We ran MACE-MPA-0 (machine-learned potential) on stishovite (SiO2) (P42/mnm) and found that its V/N is 8.1 Å^3/atom. When SiO2 (P42/mnm) is measured, the volume is 7.79 Å³/atom (diffraction).
We ran rVV10 on Al2 B1 Ga1 N4 (#121) (+1.6% isotropic strain within the (100) plane) and found that its hole effective mass mh* harmonically averaged over directions is 0.593 m0.